Computed values

trigonal Pb4GeSi7 (P3m1), at 4 GPa | r2SCAN (remark: doubtful: the cell's symmetry or starting geometry may have kept it from a lower structure) | V/N: 24.3 Å3/atom
monoclinic Li3POSe3 (Cm) | PBEsol | V/N: 19.0 Å3/atom
rhombohedral Al3Ga5Sb8 (R3m) | PBEsol | V/N: 28.9 Å3/atom
monoclinic TiPbAs2O8 (C2/m), +1.5% biaxial strain in the (010) plane | HSE06 | V/N: 14.6 Å3/atom
monoclinic Hg2Pb3S2Te3 (Cm) | PET-OMAD-S (machine-learned potential) | V/N: 28.0 Å3/atom
orthorhombic SiH3Cl (Cmc2_1) | PET-OMat-S+D3(BJ) (machine-learned potential) | V/N: 15.8 Å3/atom
hcp Ru (P6_3/mmc), -1.5% uniaxial strain along [11-20] | WC | V/N: 13.4 Å3/atom; vs experimental value: unstrained Ru (P63/mmc): volume 13.55 Å³/atom (diffraction)
monoclinic Fe2S3N (Pm) | r2SCAN | V/N: 12.1 Å3/atom